Formula  Space group  System  measured  Functional  Remark  Result
tetragonal ordered Ba0.5Sr0.5HfO3  P4/mmm, #123  -  -  DFT-PBEsol  doubtful  hole mass (harmonic mean over directions) 1.203 m_e
Pb3BrI5  P3m1  -  -  HSE06@PBE  -  calculated band gap 2.75 eV
chalcopyrite InAgS2  I-42d, #122  -  band gap 1.87 eV (chalcopyrite, direct)  DFT-r2SCAN  -  calculated smallest direct gap 0.819 eV
TaNO  C2/m  +1.6% uniaxial strain along [001], other dimensions held  -  DFT-PBEsol  -  mean electron effective mass 1.13 m_e
monoclinic SnTiHf2O8  P2, #3  -  -  SevenNet-0 (machine-learned potential)  -  formation energy -2.96 eV/atom
stishovite (SiO2)  P42/mnm  +4.5% shear strain between [001] and [110]  unstrained SiO2 (P42/mnm): optical gap 8.75 eV (single crystal, 290 K, optical absorption threshold)  HSE06@PBE  -  calculated smallest direct gap 7.687 eV
orthorhombic ordered WS1.5Se0.5  Imm2, #44  -  -  r2SCAN+D3(BJ)  -  calculated band gap 1.04 eV
Al  Fm-3m  started as fcc  shear modulus 26 GPa (bulk), Young's modulus 68 GPa  PET-MAD-S 1.6 (machine-learned potential)  -  shear modulus (Hill average) 31.26 GPa; Young's modulus (Hill average) 83.37 GPa; energy relative to the hcp structure -48.13 meV/atom
Li2CdSnS4  Pmn21  +3.6% biaxial strain in the (001) plane, other dimensions held  -  DFT-r2SCAN  -  lowest optical phonon at the zone centre (negative if imaginary) 46.38 cm⁻¹; mean electronic relative permittivity 4.467; long-wavelength refractive index (mean over directions) 2.114
CdZnS2  P3m1  +3% uniaxial strain along [11-20]  -  DFT-PBE  -  mean transverse strain -0.940 %
orthorhombic ordered Si0.1Ge0.9  Imm2, #44  -  -  PET-OMat-S (machine-learned potential)  without LO-TO splitting  highest zone-center phonon frequency 371 cm-1
rhombohedral FeRuSc2O6  R3, #146  -  -  DFT-r2SCAN  -  formation energy -2.55 eV/atom
cubic AlAgCs2H6  Fm-3m, #225  -  -  DFT-PBEsol  -  lowest optical phonon at the zone centre (negative if imaginary) -27.22 cm⁻¹
orthorhombic GeSiC  Imm2, #44  -2% (001) biaxial strain  -  RPBE  -  calculated band gap 0.00 eV
hexagonal MoN  P63/mmc, #194  -1.5% (0001) biaxial strain  -  PET-OMat-S (machine-learned potential)  -  energy relative to the unstrained cell 9.847 meV/atom; mean in-plane stress, positive in tension -10.61 GPa
orthorhombic Cu2CsBr3  Cmcm, #63  under uniaxial strain of -1% in the [010] direction  unstrained Cu2CsBr3 (Cmcm): optical gap 3.89 eV (powder, photoluminescence excitation peak at room temperature)  PBE+D3(BJ)  -  calculated band gap 1.46 eV
Al7P3As2Sb2  R3m  -4.5% biaxial strain in the (0001) plane  -  B3LYP  -  calculated band gap 0.73 eV
rhombohedral ordered Si0.5Sn0.5  R3m, #160  -0.5% (0001) biaxial strain  -  DFT-PBEsol  -  strain normal to the (0001) plane 0.269 %
ilmenite-type MgSiO3  -  -  volume 8.75 Å³/atom (diffraction)  MACE-MPA-0 (machine-learned potential)  -  volume 9.0 Å³/atom
monoclinic ordered Sb2Se0.5Te2.5  Cm, #8  -  -  rev-vdW-DF2  -  volume 31.8 Å³/atom
SnSeTe  -  sheet  -  DFT-PBEsol  -  density of states within about 0.2 eV of the Fermi level 0.625 states/eV per atom
tetragonal TiSnPbSrO6  I-4, #82  +0.75% (100) biaxial strain  -  DFT-HSE06  -  calculated band gap 4.15 eV
orthorhombic CdLa2Si  Amm2, #38  -  -  DFT-r2SCAN  doubtful: the average over energy may be far from the value at the Fermi level itself, and can even change the other way  density of states within about 0.2 eV of the Fermi level 0.928 states/eV per atom
Pt2Si  P-62m  +3.6% uniaxial strain along [0001], other dimensions held  -  LDA (VWN)  -  density of states within about 0.2 eV of the Fermi level 0.223 states/eV per atom